In the lab, Mn4N (Pm-3m) shows an ordered moment of 3.7 μB (for Mn, 300 K, corner Mn site, neutron diffraction).
Task: estimate the GGA-PBEsol result for tetramanganese nitride (Pm-3m, cubic) (remark: doubtful).
Answer: density of states within about 0.2 eV of the Fermi energy 0.963 states/eV per atom, degree of spin polarisation around EF 59.19 % and maximum site-projected spin moment 3.048 μ_B

Q: What does OFR2 give for K5Br4I (C2/m, monoclinic) (remark: doubtful)?
A: The orientationally averaged effective hole mass (harmonic average) is 1.756 mₑ.

Q: What does r2SCAN meta-GGA give for MnFeZrGe2 (I-4m2, tetragonal) (P = 3 GPa)?
A: The density of states within about 0.2 eV of the Fermi energy is 0.486 states/eV per atom, the degree of spin polarisation around EF is 40.75 % and the maximum site-projected spin moment is 2.856 μ_B.

Q: What does HSE06 hybrid DFT give for Pt4GeSi (P4/mmm, tetragonal)?
A: The density of states within about 0.2 eV of the Fermi energy is 0.185 states/eV per atom.

Q: What does GGA-PBEsol give for LuVNO (P4/mmm, tetragonal) ((001) plane strained biaxially by +1.5%)?
A: The maximum site-projected spin moment is 2.032 μ_B, the total energy per atom referenced to zero strain is 6.928 meV atom⁻¹ and the direction-averaged in-plane stress σip (positive for tension) is 6.603 GPa.

Q: What does WC give for cesium hexachlorotantalate (R-3, rhombohedral)?
A: The orientationally averaged effective hole mass (harmonic average) is 1.852 mₑ.

Q: What does RPA@r²SCAN give for LaZrN2 (P4/mmm, tetragonal)?
A: The E_f is -1.3 eV/atom.

In the lab, LaOBr (P4/nmm) shows an optical gap of 5.35 eV (powder, diffuse reflectance edge).
Task: estimate the vdW-DF-cx result for lanthanum oxybromide (P4/nmm, tetragonal).
Answer: theoretical VBM–CBM gap 3.8 eV

Task: estimate the MACE-MPA-0 (machine-learned potential) result for V3AlN (Cmcm).
Answer: E_f -0.7 eV/atom

As measured, Ni3Sn (P63/mmc) has a volume of 12.89 Å³/atom (diffraction).
Q: What does r2SCAN meta-GGA give for Ni3Sn (P63/mmc)?
A: The mean atomic volume is 13 A^3/atom.

Task: estimate the PET-OMat-S (machine-learned potential) result for AgPS3 (Immm, orthorhombic).
Answer: E_f 0.0 eV/atom

Task: estimate the r²SCAN+rVV10 result for TiFe2Zn (P4/mmm, tetragonal) (remark: doubtful).
Answer: density of states within about 0.2 eV of the Fermi energy 0.664 states/eV per atom, mean Fermi velocity ⟨vF⟩ 2.844 10⁵ m/s, degree of spin polarisation around EF -58.34 % and maximum site-projected spin moment 2.392 μ_B

Q: What does r2SCAN meta-GGA give for TaWMo4CuIr (Pmm2, orthorhombic) ((010) plane strained biaxially by +1%)?
A: The theoretical VBM–CBM gap is 0.0 eV.

Q: What does GGA-PBEsol give for Cu2SnS2Te (Imm2)?
A: The min. optical phonon freq. at Γ (imag. as negative) is 54.98 cm⁻¹.

Q: What does DFT-LDA give for AgIn5 (I4/mcm) (at 3 GPa) (remark: doubtful)?
A: The density of states within about 0.4 eV of the Fermi energy is 0.361 states/eV per atom.

Q: What does r2SCAN meta-GGA give for calcium metatantalate (C2/m, monoclinic) (remark: doubtful)?
A: The orientationally averaged effective hole mass (harmonic average) is 1.424 mₑ.